Calculated properties

hcp Ru, -0.8% biaxial strain parallel to (0001) by EAM (force field) => cell volume per atom 13.5 Å^3/atom [experiment: unstrained Ru (P63/mmc): volume = 13.57 Å³/atom (diffraction)]